Calculated properties

* ThI3Br (P41): HSE theoretical bandgap energy 2.94 eV
* Cu2HgSiS4 (I-42m): HSEsol theoretical bandgap energy 1.69 eV
* thortveitite-type O7V2Zn2: HSE theoretical bandgap energy 3.52 eV
* SiTe3Tl2 (P-1, No. 2): HSE theoretical bandgap energy 1.17 eV
* AlSiTe4Tl (P2, No. 3): HSEsol theoretical bandgap energy 0.95 eV
* Co3K5O8 (I-4, No. 82): r2SCAN+U theoretical bandgap energy 1.48 eV
* CrGaSe3 (Pnma, No. 62): HSE theoretical bandgap energy 1.92 eV
* FeGeNi2 (Fm-3m, No. 225): r²SCAN theoretical bandgap energy 0.00 eV
* O3U (P2/m, No. 10): HSE theoretical bandgap energy 3.56 eV; vs experimental value: O3U (phase not stated): band gap = 2.3 eV
* O12Os2Sr3Tc2 (R32, No. 155): r2SCAN+rVV10 theoretical bandgap energy 0.86 eV
* Er3O4I (Cmcm): GGA-PBE (remark: 4f levels left out) theoretical bandgap energy 4.30 eV
* Ti5Mn2N2 (I4/mmm): r²SCAN theoretical bandgap energy 0.00 eV
* Cl3H4Si2 (P1, No. 1): r2SCAN+D4 theoretical bandgap energy 3.18 eV
* BaLa2O4 (Pnma, No. 62): HSE theoretical bandgap energy 4.51 eV
* ordered Cs0.25Rb0.75Cl (Im-3m, No. 229): DD-r2SCANH with spin-orbit coupling theoretical bandgap energy 8.47 eV
* CdCuO2 (C2, No. 5): HSE theoretical bandgap energy 1.92 eV
* MnGe2F6 (Ibam): r2SCAN+U theoretical bandgap energy 4.30 eV
* Ag3AuTe2 (P21): r2SCAN+rVV10 theoretical bandgap energy 0.56 eV; vs experimental value: Ag3AuTe2 (cubic petzite, I4132): band gap = 0.58 eV (powder, 300 K, UV-Vis-NIR diffuse reflectance)
* AlCl4Cu (P-42c, No. 112): GGA-PBE theoretical bandgap energy 2.45 eV; vs experimental value: optical gap = 4.3 eV (powder, diffuse reflectance edge)
* Cl7Mn2Rb3 (I4/mmm, No. 139): r2SCAN+U+rVV10 theoretical bandgap energy 4.72 eV
* LaNaS4 (P4/nbm, No. 125): HSE theoretical bandgap energy 2.20 eV
* alpha-Cl2Pd (Pnnm, No. 58): HSE06 with spin-orbit coupling theoretical bandgap energy 2.28 eV
* Cs4MnS4 (Immm): r2SCAN+rVV10 theoretical bandgap energy 1.84 eV
* BaI6Pb2 (R-3, No. 148): vdW-DF-cx theoretical bandgap energy 2.95 eV
* half-Heusler LiMgBi (F-43m): HSE theoretical bandgap energy 1.12 eV; vs experimental value: band gap = 0.4 eV (antifluorite type)
* I3OsPr3 (P2_1/m, No. 11): HSE (remark: 4f levels left out) theoretical bandgap energy 0.40 eV
* BiF6Rb (R-3, No. 148): HSE theoretical bandgap energy 5.29 eV
* AsCsSr (P4/nmm, No. 129), start: HSE06: GW (G0W0 from HSE06) theoretical bandgap energy 2.31 eV
* chalcopyrite MgSiN2 (I-42d): HSE theoretical bandgap energy 4.74 eV; vs experimental value: MgSiN2 (Pna21): band gap = 5.6 eV (X-ray emission and absorption)
* CrIn2MnO7 (C2/m, No. 12): r2SCAN+U theoretical bandgap energy 0.69 eV
* AlLuSe3 (Pnma, No. 62): HSE theoretical bandgap energy 2.44 eV
* half-Heusler IrSbZr: HSE theoretical bandgap energy 2.08 eV; vs experimental value: optical gap = 1.9 eV (diffuse reflectance)